Calculated properties

monoclinic AgHg₂InS₄ [Cm, #8] was studied in PBEsol, where its volume equals 24.6 Å³ per atom.
Within r²SCAN, tetragonal Ca₃Ga₂O₆ [I4/mmm, #139] is found to have a volume of 12.2 Å³ per atom.
Within PET-OMat-S (machine-learned potential), tetragonal LaYSc₂Zn₂In₂ [P4̄m2, #115] is found to have a volume of 24.2 Å³ per atom.
rhombohedral HfZrIrW₃ [R3m, #160] was studied in PBEsol, where its volume equals 17.5 Å³ per atom.
Measurements on TiNi3 (P63/mmc) find a volume of 11.67 Å³/atom (diffraction). Within MACE-MPA-0 (machine-learned potential), TiNi3 [I4/mmm] is found to have a volume of 12.0 Å³ per atom.
LaPdCuGa [R3m] was studied in r²SCAN, where its volume equals 20.3 Å³ per atom.
rhombohedral Pt₄Ag [R3̄m, #166] was studied in EAM (force field), where its volume equals 15.2 Å³ per atom.
Within PBEsol, orthorhombic Sc₄MoWO₁₂ [Amm2, #38] is found to have a volume of 12.0 Å³ per atom.
tetragonal Cu₈SnGe [P422, #89] was studied in HSE06, where its volume equals 14.5 Å³ per atom.
trigonal La₂Ir [P3̄m1, #164] was studied in PBEsol, where its volume equals 33.3 Å³ per atom.
NaLi2Ba3SbBi2 [Amm2] was studied in PBEsol, where its volume equals 33.3 Å³ per atom.
Within rev-vdW-DF2, rhombohedral Al₂SnI₆ [R3, #146] is found to have a volume of 40.4 Å³ per atom.
When KTbS2 (R-3m) is measured, the volume is 25.94 Å³/atom (295 K, diffraction). Within PBEsol, rhombohedral KTbS₂ [R3̄m, #166] is found to have a volume of 25.2 Å³ per atom.
Y2NBi [P4/nmm] was studied in r²SCAN, where its volume equals 23.4 Å³ per atom.
Within r²SCAN, tetragonal MoMn₂Al [P4/mmm, #123] (remark: doubtful) is found to have a volume of 14.6 Å³ per atom.
Within MEAM (force field), monoclinic MnFe₂Co₂ [C2/m, #12] is found to have a volume of 11.6 Å³ per atom.
Within PBEsol, monoclinic FeCoPd₄Ni₅ [Cm, #8] is found to have a volume of 12.1 Å³ per atom.
MgSiSbAs [I212121] was studied in HSE06, where its volume equals 26.5 Å³ per atom.
tetragonal NdNi₂P₂ [I4/mmm, #139] was studied in PBEsol, where its volume equals 14.1 Å³ per atom.
Within HSE06, tetragonal Cs₂SnBr₂I₂ [I4/mmm, #139] is found to have a volume of 47.5 Å³ per atom.
monoclinic Sc₃ZrO [Cm, #8] was studied in MACE-MPA-0 (machine-learned potential), where its volume equals 19.2 Å³ per atom.
Within r²SCAN, orthorhombic MgZnV₂O₆ [Amm2, #38] is found to have a volume of 13.9 Å³ per atom.
In the lab, V3Se4 (C2/m) shows a volume of 18.24 Å³/atom (diffraction). Within MACE-MPA-0 (machine-learned potential), monoclinic V₃Se₄ [C2/m, #12] is found to have a volume of 18.4 Å³ per atom.
Ir3Ni [P4/mmm] was studied in r2SCAN+rVV10, where its volume equals 13.2 Å³ per atom.